| compound | symmetry | case | theory | remark | result | lab value |
|---|---|---|---|---|---|---|
| infinite-layer YNiO2 | P4/mmm | - | HISS | - | density of states N(E) averaged over approximately E_F ± 0.2 eV 0.049 states/eV per atom; spin polarization around the Fermi energy 73.96 % | - |
| Ac4SiGeI4 | P2/m, #10 | under biaxial strain of +1.2% in the (001) plane | rev-vdW-DF2 | doubtful | electron effective mass m* 0.35 m₀ | - |
| ZrTiSnS6 | R-3, #148 | R-3 ordering, 0% unlike pairs | DFT-LDA | doubtful: it includes the strain energy of another functional's geometry | heat of formation -1.30 eV per atom | - |
| Tl2SnF2Cl4 | C2/m | +2% biaxial strain in the (001) plane | r²SCAN+rVV10 | - | hole effective mass (harmonic mean over directions) 0.748 m₀; strain energy per atom 0.812 meV per atom; average in-plane normal stress (+ tensile, − compressive) 0.370 GPa | - |
| chalcopyrite zinc germanium diarsenide | I-42d, #122 | - | PET-OMat-S (machine-learned potential) | - | heat of formation -0.15 eV per atom | formation enthalpy -73.2 kJ/mol |
| MnIrO4 | P21, #4 | - | r²SCAN+D3(BJ) | doubtful | volume 11.2 A^3/atom | - |
| Mg2HgCdSe4 | P31m | - | GGA-PBEsol | - | hole effective mass (harmonic mean over directions) 0.248 m₀; total energy with respect to the P3m1-ordered phase 0.392 meV per atom | - |
| Mg5SSeTe3 | R3m, #160 | - | GGA-PBEsol | - | electron effective mass m* 0.21 m₀ | - |
| MnAgIn2Te4 | I-42m, #121 | - | HSE12s | - | calculated bandgap energy 0.00 eV | - |
| LiBaYICl5 | P1, #1 | - | PET-OMat-S (machine-learned potential) | - | incompressibility 21 GPa | - |
| sulvanite Cu3VS4 | - | - | optB88-vdW | - | hole effective mass (harmonic mean over directions) 0.721 m₀ | - |
| MgLi2SiS2Se2 | C2 | - | HSE | - | heat of formation -1.18 eV per atom | - |
| Nb6AlGaC2 | Amm2, #38 | under biaxial strain of +1% in the (010) plane | GGA-PBEsol | - | density of states N(E) averaged over approximately E_F ± 0.2 eV 0.435 states/eV per atom; strain energy per atom 2.528 meV per atom; average in-plane normal stress (+ tensile, − compressive) 2.721 GPa | - |
| TaNbN | Cm, #8 | under biaxial strain of +1.5% in the (001) plane | GGA-PBEsol | - | volume 13.4 A^3/atom | - |
| nickelous oxide | I4/mmm, #139 | UUD spin structure | HSE | - | calculated bandgap energy 3.86 eV | NiO (Fm-3m): band gap 4.2 eV (probably from optical gap) |
| Hf2ZrCrN4 | Pmmm | - | r²SCAN+SOC | - | net magnetic moment μ 0.36 μ_B/atom | - |
| SrTaNO2 | Ima2, #46 | under biaxial strain of -3% in the (001) plane | evGW0@r²SCAN | - | calculated direct band gap 1.963 eV | unstrained SrTaNO2 (perovskite, I4/mcm): optical gap 2.1 eV (powder, 298 K, diffuse reflectance onset) |
| HgZn6Se7 | R3m, #160 | - | GW (G0W0@r²SCAN) | - | calculated bandgap energy 1.27 eV | - |
| Ag2BiSbO4 | C2, #5 | in the K2BiSbO4 lattice | r²SCAN | - | hole effective mass (harmonic mean over directions) 1.433 m₀ | - |
| carbon ditelluride | Pa-3, #205 | - | r²SCAN+rVV10 | - | electron effective mass m* 1.88 m₀ | - |
| Zn4SiGe3O12 | Cm, #8 | under biaxial strain of +3% in the (010) plane | rigid-ion Morse (force field) | - | strain energy per atom 5.690 meV per atom; average in-plane normal stress (+ tensile, − compressive) 1.884 GPa | - |
| AgCd2GaO4 | Fmm2 | - | SCAN | - | density of states N(E) averaged over approximately E_F ± 0.4 eV 0.251 states/eV per atom | - |
| TiMnO4 | P21/c, #14 | - | r²SCAN | - | heat of formation -2.68 eV per atom | - |
| ilmenite-type calcium metastannate | - | - | BEEF-vdW | - | calculated bandgap energy 3.27 eV | band gap 4.4 eV (powder, optical absorption) |